First-principles data

| formula | space group | system | functional | result | measured |
|---|---|---|---|---|---|
| ZrVMo | #74 | - | r²SCAN | calculated band gap 0.00 eV | - |
| Sr$_{2}$GaTaO$_{6}$ | #87 | - | derived from the RPA on formation and cohesion (on r2SCAN's orbitals) | formation energy per oxygen atom in the random phase approximation -5.11 eV | - |
| TaGe | Pnma | - | r²SCAN | elastic shear modulus 54 GPa; Young's modulus E 147 GPa | - |
| rhombohedral BiAlB2O6 | #148 | (10-14)-oriented surface | r²SCAN | γ$_{surf}$ 0.63 J/m2 | - |
| (001)-oriented InPO$_{4}$·H$_{2}$O surface | #2 | - | r2SCAN+rVV10 | valence band maximum below the vacuum level 7.64 eV | - |
| (11$\bar{2}$0)-oriented HfZr$_{2}$Rh$_{3}$ surface | #164 | - | r²SCAN | γ$_{surf}$ 1.48 J/m2 | - |
| LaCoGe$_{2}$ | #63 | - | r²SCAN | largest atomic magnetic moment 1.04 μB; J$_{s}$ 0.00 T; magnitude of the spin polarisation of the Fermi-level density of states 0.00 %; energy gain of the FM state over the most stable alternative spin configuration -33 meV per magnetic atom | - |
| SiICl$_{2}$ | #12 | - | HSE06 | calculated lowest direct bandgap 4.58 eV | - |
| monoclinic ZrO2 | P21/c | - | derived from the RPA on formation and cohesion (on r2SCAN's orbitals) | formation energy per oxygen atom in the random phase approximation -5.54 eV | - |
| TlPbSe$_{2}$ | #59 | - | r2SCAN+rVV10 | elastic shear modulus 17 GPa; Young's modulus E 45 GPa | - |
| TaS$_{3}$ | #12 | - | r2SCAN+rVV10 | ΔE$_{f}$ -0.96 eV atom⁻¹ | - |
| Eu$_{2}$Pd$_{3}$AuGe$_{4}$ | #115 | - | r²SCAN | magnetic moment per atom 0.00 μB per atom | - |
| NaPF6 | Fm-3m | - | r2SCAN+rVV10 | magnetic moment per atom 0.00 μB per atom | - |
| monoclinic Pt$_{3}$Si | - | - | r²SCAN | K$_{0}$ 219 GPa | - |
| ordered Mg$_{0.25}$Cd$_{0.75}$S | #215 | - | r2SCANh | calculated lowest direct bandgap 2.71 eV; ρ$_{calc}$ 4.14 g/cm^3 | - |
| L12 Cu$_{3}$Au | #221 | - | r²SCAN | ΔE$_{f}$ -0.04 eV atom⁻¹ | formation enthalpy -29 kJ/mol (320 K) |
| NaNpO$_{4}$ | #65 | - | r²SCAN | magnetic moment per atom 0.00 μB per atom | - |
| CaNiGeN | P4/nmm | - | r²SCAN | K$_{0}$ 116 GPa | - |
| W$_{2}$B | #87 | - | r²SCAN | ω$_{log}$ (r2SCAN) 20.0 meV; London magnetic penetration depth of the defect-free crystal from r2SCAN 46 nm; ξ$_{0}$ (clean limit, r2SCAN) 77 nm; superconducting gap variation over the Fermi surface (r2SCAN) 36 %; λ$_{ep}$⟨(ħω)²⟩ with the r²SCAN functional 522 meV² | - |
| ZrB | #166 | - | r²SCAN | magnetic moment per atom 0.00 μB per atom | - |
| Ti$_{6}$PdIn | #200 | - | r²SCAN | ρ$_{calc}$ 6.20 g/cm^3; energy above the convex hull of competing phases 26 meV per atom; cohesion energy 4.56 eV atom⁻¹; density of states at the Fermi level 1.05 per eV per atom | - |
| alpha-Li$_{3}$BO$_{3}$ | - | - | the RPA on formation and cohesion (on r2SCAN's orbitals) | atomisation energy per atom within the random phase approximation (RPA) 4.93 eV atom⁻¹; energy of formation from the elements within the RPA -2.467 eV atom⁻¹ | - |
| TiAu$_{2}$ | #139 | double counting: fixed, kelvin: 600 | r2SCAN+DMFT at 600 K with a fixed double counting, paramagnetic | calculated paramagnetic-phase band gap from dynamical mean-field theory 0.0 eV; DMFT quasiparticle mass enhancement m*/m$_{b}$ 1.43 | - |
| NiV$_{2}$Te$_{2}$O$_{10}$ | #2 | - | PBEsol+DMFT at 600 K | DMFT magnetic-ion character of the band-edge states (lesser of the two edge values, 0 if there is no gap or a broad band defines it) 1 % | - |
| Mg3ZnO4 | Pm-3m | - | r²SCAN | calculated band gap 3.06 eV | - |
| Ti5Ga2C3 | R-3m | - | r²SCAN | ρ$_{calc}$ 5.32 g/cm^3; energy above the convex hull of competing phases 0 meV per atom; cohesion energy 6.09 eV atom⁻¹; density of states at the Fermi level 0.29 per eV per atom | - |
| Mg2Si2As3P | C2 | - | the RPA on formation and cohesion (on r2SCAN's orbitals) | atomisation energy per atom within the random phase approximation (RPA) 3.37 eV atom⁻¹ | - |
| MnCu8 | I4/mmm | - | r²SCAN | largest atomic magnetic moment 3.91 μB; J$_{s}$ 0.00 T; magnitude of the spin polarisation of the Fermi-level density of states 0.00 %; energy gain of the FM state over the most stable alternative spin configuration -33 meV per magnetic atom | - |
| Ir$_{3}$Zn$_{2}$Si | #164 | - | r²SCAN | mean atomic volume 13.2 Å³ per atom | - |
| Ba3Hf2O7 | I4/mmm | - | r²SCAN | ρ$_{calc}$ 7.70 g/cm^3; energy above the convex hull of competing phases -1 meV per atom; cohesion energy 6.75 eV atom⁻¹ | - |
| (110)-oriented Ba$_{2}$CoH$_{6}$ surface | #225 | - | r²SCAN | γ$_{surf}$ 0.59 J/m2 | - |
| RbAgHfTe$_{3}$ | #11 | - | r2SCAN+rVV10 | calculated lowest direct bandgap 0.44 eV | - |